Simulation summary

InSiS3 (P-31m, No. 162) / r2SCAN meta-GGA / volume: 23.0 Å³ per atom
Co5TiSc2B2 (P4/mbm, No. 127) / r2SCAN meta-GGA / volume: 11.4 Å³ per atom
PtY2Ge (P21/m, No. 11) / r2SCAN meta-GGA / volume: 22.9 Å³ per atom
G-phase Ni16Sc6Si7 / r2SCAN meta-GGA / volume: 12.6 Å³ per atom
Ba3In2(AsO4)4 (P21/c) / HSE06 hybrid DFT / volume: 15.2 Å³ per atom
double perovskite TaScCa2O6 / r2SCAN+U+rVV10 / volume: 12.1 Å³ per atom
rhombohedral iron trifluoride / r2SCAN+U / volume: 12.8 Å³ per atom [observed: volume = 12.98 Å³/atom (diffraction)]
ordered In0.5Al0.5O (R-3m, No. 166), spin polarization neglected / r2SCAN meta-GGA / volume: 13.5 Å³ per atom
perovskite-type Rh3GdB / r2SCAN+rVV10 / volume: 14.6 Å³ per atom [observed: volume = 14.64 Å³/atom (diffraction)]
lithium metatitanate (C2/c, No. 15) / HSE06 hybrid DFT / volume: 8.6 Å³ per atom
CdBe4Te5 (I-4m2) / HSE06+D3 / volume: 23.4 Å³ per atom
SrIn3 (P63/mmc) / DFT (PBEsol) / volume: 27.4 Å³ per atom
Zn2BeO3 (Cmc21) / r2SCAN+rVV10 / volume: 9.8 Å³ per atom
ZnAgLi3 (P21/m, No. 11) / r2SCAN meta-GGA / volume: 15.7 Å³ per atom
Mo32TeS63 (P3m1, No. 156) / r2SCAN+rVV10 / volume: 18.2 Å³ per atom
D024 HfPd3 (P63/mmc) / r2SCAN meta-GGA / volume: 15.8 Å³ per atom [observed: volume = 15.57 Å³/atom (diffraction)]